DFT results

chrysoberyl (beryllium aluminate); r²SCAN; bulk elastic modulus 237 GPa; vs observed: bulk modulus = 242 GPa (olivine, single crystal, 300 K, isothermal, K' fixed at 4, natural sample, high-pressure X-ray diffraction)
inverse spinel magnesium ferrite [Imma]; PBE0; bulk elastic modulus 187 GPa; vs observed: MgFe2O4 (alloy, Fd-3m): bulk modulus = 176.3 GPa (ultrasonics at 300 MPa)
alpha-dysprosium; revPBE; bulk elastic modulus 39 GPa; vs observed: bulk modulus = 40.327 GPa (298 K, isothermal)
γ-copper(I) iodide; revTPSS; bulk elastic modulus 43 GPa; vs observed: bulk modulus = 36.6 GPa (powder, high-pressure neutron diffraction)